First-principles data

HSE06@PBE run on InGaN2 (No. 156), -3% (0001) biaxial strain, out-of-plane dimension fixed finished: theoretical minimum vertical band gap = 1.526 eV [measured: In0.5Ga0.5N (alloy, wurtzite, P63mc): band gap = 1.75 eV (film, 295 K, optical absorption)]
DFT (PBE) run on TiNiGe half-Heusler finished: heat of formation = -0.68 eV/atom